Computed values

Task: estimate the PBEsol result for Ti6PtNiSi8 (Pm).
Answer: lattice parameter along the a axis 4.919 Å, cell parameter along the b axis 3.728 Å and lattice constant c 12.43 Å

Q: What does r2SCAN give for a substitutional Se impurity at the S site (Se_S) in RhBiS₂ (R3̄m, no. 166) (sublattice concentration 1/14)?
A: The lattice parameter along the a axis is 3.546 Å, the lattice constant c is 24.28 Å, the average distance from the impurity site to the 3 nearest atoms is 2.457 Å and the per-atom volume change ΔV/V_0 is 0.862 %.

Task: estimate the PBEsol result for In substituting for Zn (next to 4 Al and 8 Pt) in Pt4Zn3Al (C2/m) (1 in 12).
Answer: lattice parameter along the a axis 5.673 Å, cell parameter along the b axis 5.673 Å, lattice constant c 7.629 Å, average distance from the impurity site to the 12 nearest atoms 2.770 Å and per-atom volume change ΔV/V_0 1.615 %

Q: What does r2SCAN give for TiFeSi (Pnma, no. 62)?
A: The lattice parameter along the a axis is 6.014 Å, the cell parameter along the b axis is 3.888 Å and the lattice constant c is 6.632 Å.

Q: What does r2SCAN give for a substitutional vanadium impurity at the Mo site (next to 12 Fe and 4 Mo) in ScMo₃Fe₈ (P3m1, no. 156) (sublattice concentration 1/9) (remark: doubtful)?
A: The lattice parameter along the a axis is 4.836 Å, the lattice constant c is 7.879 Å, the average distance from the impurity site to the 16 nearest atoms is 2.835 Å and the per-atom volume change ΔV/V_0 is -0.393 %.

Task: estimate the r2SCAN result for a substitutional Mn impurity at the Cu site (Mn_Cu) in lautite (CuAsS) (sublattice concentration 1/8).
Answer: lattice parameter along the a axis 11.38 Å, cell parameter along the b axis 3.886 Å, lattice constant c 5.330 Å, average distance from the impurity site to the 4 nearest atoms 2.443 Å and per-atom volume change ΔV/V_0 1.969 %

Task: estimate the r2SCAN result for In₅AlN₄As₂ (P3m1, no. 156).
Answer: lattice parameter along the a axis 3.667 Å and lattice constant c 18.87 Å

Task: estimate the r2SCAN result for a substitutional Sc impurity at the Co site (Sc_Co) in PdCoO₂ delafossite (sublattice concentration 1/7).
Answer: lattice parameter along the a axis 2.860 Å, lattice constant c 17.88 Å, average distance from the impurity site to the 6 nearest atoms 2.049 Å and per-atom volume change ΔV/V_0 3.179 %

Q: What does r2SCAN+rVV10 give for Ni₅GeS₂ (I4/mmm, no. 139)?
A: The lattice parameter along the a axis is 3.532 Å and the lattice constant c is 17.07 Å.

Task: estimate the r2SCAN result for a substitutional Pb impurity at the Sb site (Pb_Sb) in RbLi₂SbBr₆ (R3̄, no. 148) (sublattice concentration 1/4).
Answer: lattice parameter along the a axis 6.946 Å, lattice constant c 24.91 Å, average distance from the impurity site to the 6 nearest atoms 2.872 Å and per-atom volume change ΔV/V_0 0.271 %

Task: estimate the r2SCAN result for Y₂Cu₂Te (P6̄m2, no. 187).
Answer: lattice parameter along the a axis 4.131 Å and lattice constant c 7.838 Å

Q: What does r2SCAN give for Sn₄As₃S (Cmmm, no. 65)?
A: The lattice parameter along the a axis is 8.121 Å, the cell parameter along the b axis is 11.56 Å, the lattice constant c is 4.063 Å, the crystal density is 6.372 g/cc, the average nearest-neighbor distance is 2.861 Å and the average distance d_avg from S to the 6 nearest atoms is 2.901 Å.

Task: estimate the r2SCAN result for Ag₈Zn₂Ga (C2/m, no. 12).
Answer: lattice parameter along the a axis 14.27 Å, cell parameter along the b axis 4.153 Å, lattice constant c 6.438 Å, crystal density 9.700 g/cc, average nearest-neighbor distance 2.743 Å and conventional-cell β 107.4 deg

Q: What does r2SCAN give for a substitutional Ge impurity at the Al site (Ge_Al) (7-fold site) in Mg₃Ag₂Al₇ (R3̄m, no. 166) (sublattice concentration 1/28) (remark: doubtful: the cells may differ in a second way, such as a distortion that only some of them made, so their differences needn't come from the stated change)?
A: The lattice parameter along the a axis is 5.418 Å, the lattice constant c is 25.99 Å and the per-atom volume change ΔV/V_0 is 0.235 %.

Task: estimate the HSE06 result for a substitutional Ir impurity at the Ti site (Ir_Ti) in lithium niobate-type MgTiO₃ (dopant: Ir, 12.5%).
Answer: lattice parameter along the a axis 5.066 Å, lattice constant c 13.70 Å, average distance from the impurity site to the 3 nearest atoms 1.988 Å and per-atom volume change ΔV/V_0 0.278 %

Task: estimate the r2SCAN result for As substituting for Mo (site 1 of 2) in MoN (P63/mmc) (1 in 16).
Answer: lattice parameter along the a axis 2.855 Å, lattice constant c 11.54 Å and per-atom volume change ΔV/V_0 1.959 %

Q: What does PBEsol give for Ca₄PrB₃O₁₀ (Cm, no. 8)?
A: The lattice parameter along the a axis is 8.071 Å, the cell parameter along the b axis is 16.00 Å and the lattice constant c is 3.566 Å.
In experiments on Ca4PrB3O10 (Cm), a = 8.135, b = 16.067, c = 3.602 Å (295 K, powder XRD, on the paper's own axes).

Task: estimate the r2SCAN+D3(BJ) result for δ-Sb₂Te.
Answer: lattice parameter along the a axis 4.307 Å and lattice constant c 17.77 Å
In the lab, Sb2Te (P-3m1) shows a = 4.274, c = 17.652 Å (trigonal).

Task: estimate the r2SCAN+D3(BJ) result for a substitutional Sn impurity at the Cu site (Sn_Cu) in CuC₂N₃ (Cmcm, no. 63) (sublattice concentration 1/6).
Answer: lattice parameter along the a axis 3.305 Å, cell parameter along the b axis 5.849 Å, lattice constant c 16.19 Å, average distance from the impurity site to the 2 nearest atoms 2.281 Å and per-atom volume change ΔV/V_0 1.257 %

Task: estimate the PBEsol result for Pt substituting for Co in Heusler Co2MnGa (Fm-3m) (1 in 16).
Answer: lattice parameter along the a axis 5.671 Å, average distance from the impurity site to the 8 nearest atoms 2.534 Å and per-atom volume change ΔV/V_0 1.994 %

Q: What does r2SCAN give for Hf3ZrN (Pm-3m)?
A: The lattice parameter along the a axis is 4.511 Å.

Q: What does r2SCAN give for O substituting for N (next to 2 Nb, 1 Ti and 3 W) in TiNbW2N4 (Amm2) (1 in 12)?
A: The lattice parameter along the a axis is 2.879 Å, the cell parameter along the b axis is 5.675 Å, the lattice constant c is 9.984 Å, the average distance from the impurity site to the 6 nearest atoms is 2.217 Å and the per-atom volume change ΔV/V_0 is 0.395 %.

Task: estimate the r2SCAN+D3(BJ) result for a substitutional Sb impurity at the Nb site (Sb_Nb) (3-fold site) in Nb₂W₂S₇Te (P3m1, no. 156) (dopant: Sb, 25%).
Answer: lattice parameter along the a axis 3.264 Å, lattice constant c 25.81 Å, average distance from the impurity site to the 3 nearest atoms 2.546 Å and per-atom volume change ΔV/V_0 2.043 %

Q: What does r2SCAN give for a substitutional Ge impurity at the As site (Ge_As) (site 1 of 2) in Ga₄As₃Bi (Amm2, no. 38) (dopant: Ge, 4.17%)?
A: The lattice parameter along the a axis is 4.080 Å, the cell parameter along the b axis is 8.290 Å, the lattice constant c is 11.79 Å, the average distance from the impurity site to the 4 nearest atoms is 2.442 Å and the per-atom volume change ΔV/V_0 is -0.034 %.

Q: What does r2SCAN give for a substitutional Br impurity at the Se site (Br_Se) in CdSe (Fm3̄m, no. 225) (sublattice concentration 1/16)?
A: The lattice parameter along the a axis is 5.703 Å, the average distance from the impurity site to the 6 nearest atoms is 2.965 Å and the per-atom volume change ΔV/V_0 is 0.951 %.

Q: What does r2SCAN give for Zr2VTe4 (C2/m)?
A: The lattice parameter along the a axis is 14.99 Å, the cell parameter along the b axis is 3.979 Å, the lattice constant c is 7.042 Å, the crystal density is 6.614 g/cc, the average nearest-neighbor distance is 2.826 Å and the conventional-cell β is 117.2 deg.

Task: estimate the r2SCAN result for NaZr₂AsTe₂ (R3̄m, no. 166).
Answer: lattice parameter along the a axis 4.020 Å, lattice constant c 32.50 Å, crystal density 5.865 g/cc, average nearest-neighbor distance 2.874 Å and minimum interatomic distance 2.708 Å

Q: What does HSE06 give for Tl₂Au₄S₃ (Pmmn, no. 59)?
A: The lattice parameter along the a axis is 7.615 Å, the cell parameter along the b axis is 12.56 Å and the lattice constant c is 4.849 Å.
As measured, Tl2Au4S3 (Pmmn) has a = 7.507, b = 11.918, c = 4.688 Å (diffraction, on the paper's own axes).

Q: What does r2SCAN give for P substituting for Cu in chalcopyrite CuGaTe2 (I-42d) (1 in 8)?
A: The lattice parameter along the a axis is 6.073 Å, the lattice constant c is 12.03 Å, the average distance from the impurity site to the 4 nearest atoms is 2.603 Å and the per-atom volume change ΔV/V_0 is 1.502 %.

Task: estimate the r2SCAN result for Mg5Rh6Cu (Immm).
Answer: lattice parameter along the a axis 4.337 Å, cell parameter along the b axis 6.115 Å, lattice constant c 13.00 Å, crystal density 7.730 g/cc, average nearest-neighbor distance 2.619 Å and minimum interatomic distance 2.593 Å

Task: estimate the r2SCAN result for a substitutional Br impurity at the O site (Br_O) in CuO (P4₂/mmc, no. 131) (sublattice concentration 1/16).
Answer: lattice parameter along the a axis 2.943 Å, lattice constant c 5.215 Å, average distance from the impurity site to the 4 nearest atoms 2.306 Å and per-atom volume change ΔV/V_0 5.263 %

Task: estimate the r2SCAN result for a substitutional Ga impurity at the Ge site (Ga_Ge) in SrPdAgGe₂ (I4̄m2, no. 119) (sublattice concentration 1/10).
Answer: lattice parameter along the a axis 4.464 Å, lattice constant c 10.33 Å, average distance from the impurity site to the 5 nearest atoms 2.576 Å and per-atom volume change ΔV/V_0 0.161 %